{"formula": "TiGaO3", "sg": "R3c", "xc": "SevenNet-l3i5 (machine-learned potential)", "cell volume per atom [Å³/atom]": 10.6}
{"formula": "TiO2", "sg": "P3_121", "case": "+1.5% uniaxial strain parallel to [0001]", "xc": "GFN1-xTB (tight binding)", "cell volume per atom [Å³/atom]": 17.0, "experiment": "unstrained TiO2 (P42/mnm): volume 10.40 Å³/atom (diffraction)"}
{"formula": "CdZnTe2", "sg": "R-3m", "xc": "PET-OMAD-S (machine-learned potential)", "cell volume per atom [Å³/atom]": 24.7}
{"formula": "NiPt3Ge2Si2", "sg": "Pm", "case": "+1.2% uniaxial strain parallel to [001]", "xc": "DFT-r2SCAN", "cell volume per atom [Å³/atom]": 15.1}
{"formula": "Ni7PtSi8", "sg": "Cm", "case": "-3% uniaxial strain parallel to [010]", "xc": "MACE-MPA-0 (machine-learned potential)", "cell volume per atom [Å³/atom]": 12.4}
{"formula": "NiAs-type NiBi", "sg": "P63/mmc", "xc": "DFT-PBE", "cell volume per atom [Å³/atom]": 19.8}
{"formula": "MgLi2", "sg": "Fd-3m", "case": "+1% biaxial strain in the (001) plane", "xc": "DFT-r2SCAN", "cell volume per atom [Å³/atom]": 20.3}
{"formula": "Zn3PBi", "sg": "Pmmm", "case": "pressure: 16 GPa", "xc": "DFT-r2SCAN", "cell volume per atom [Å³/atom]": 17.6}
{"formula": "cubic perovskite TiPbO3", "case": "Pmmm initial structure", "xc": "DFT-PBE", "cell volume per atom [Å³/atom]": 12.5, "experiment": "TiPbO3 (P4mm): volume 12.63 Å³/atom (diffraction)"}
{"formula": "InSc2YN4", "sg": "Cm", "case": "+1.5% uniaxial strain parallel to [100]", "xc": "PET-OMAD-S (machine-learned potential)", "cell volume per atom [Å³/atom]": 12.4}
{"formula": "TiZrSr2O6", "sg": "Fm-3m", "case": "biaxial ε∥ = -2%, (111) plane", "xc": "PET-OMat-S+D3(BJ) (machine-learned potential)", "cell volume per atom [Å³/atom]": 12.8}
{"formula": "rock-salt RbI", "case": "pressure: 0.5 GPa", "xc": "MS2", "cell volume per atom [Å³/atom]": 49.0, "experiment": "RbI (Fm-3m) at ambient pressure: volume 49.21 Å³/atom (diffraction)"}